[DFT (PBEsol)] Mg2 Se4 Sn1 (No. 121): calculated electronic band gap = 1.56 eV
[DFT (PBEsol)] Ag2 Ba2 S2 Se1 (No. 12): calculated electronic band gap = 1.03 eV
[hybrid DFT (HSE06)] rhombohedral Lu6MoO12 (R-3): crystal density = 9.116 g/cm³, average nearest-neighbor distance ⟨d_NN⟩ = 2.061 angstrom, lattice parameter along the a axis = 9.606 angstrom, unit-cell parameter c = 9.148 angstrom, Lu-site bond length averaged over the 6 nearest neighbours = 2.246 angstrom [expt.: a = 9.594, c = 9.127 Å (powder X-ray diffraction)]
[DFT (PBEsol)] Ca1 Cl6 K2 Pb1 (No. 225): formation enthalpy = -1.82 eV per atom
[PBEsol+D3(BJ)] Ga1 Hg1 Sb1 Te1 (No. 160): formation enthalpy = -0.10 eV per atom
[DFT (r2SCAN)] Tl2HCl (P4/mmm): m_e* = 0.38 m₀
[HSE06+D3] C₄H₈N₂O₂Se (No. 2): calculated electronic band gap = 3.40 eV
[DFT (r2SCAN)] BaYAlO4 (I4mm) (remark: without LO-TO splitting): highest optical phonon frequency at Γ = 727 1/cm
[DFT (r2SCAN)] D019 Ti₃Al, +3.6% shear strain between [1-100] and [0001]: strain energy = 4.567 meV/atom, τ = 2.453 GPa
[DFT (PBEsol)] Br1 Cl1 H4 Hg2 N2 (No. 25), +1.2% biaxial strain in the (001) plane (remark: doubtful): harmonic mean of the directional hole effective masses = 1.023 m₀
[hybrid DFT (HSE06)] HgMg4Se2Te3 (R3m): calculated electronic band gap = 1.59 eV
[rVV10] CH₃Cl₃Sn (No. 62), at 6 GPa: m_e* = 0.62 m₀
[DFT (PBEsol)] Ga4 Hf1 Sc2 (No. 71): formation enthalpy = -0.54 eV per atom
[PBEsol+D3(BJ)] Hg1 Mg2 S4 Zn1 (No. 160): calculated lowest direct bandgap = 1.025 eV
[WC] α-AgGaO₂: volume per atom = 12.1 Å³/atom [expt.: AgGaO2 (Pna21): volume 13.59 Å³/atom (293 K, diffraction)]
[PET-OMAD-S (machine-learned potential)] P1 Sb3 Ti1 (No. 6), +2% uniaxial strain along [010]: strain energy = 1.537 meV/atom, uniaxial normal stress (compression negative) = 1.073 GPa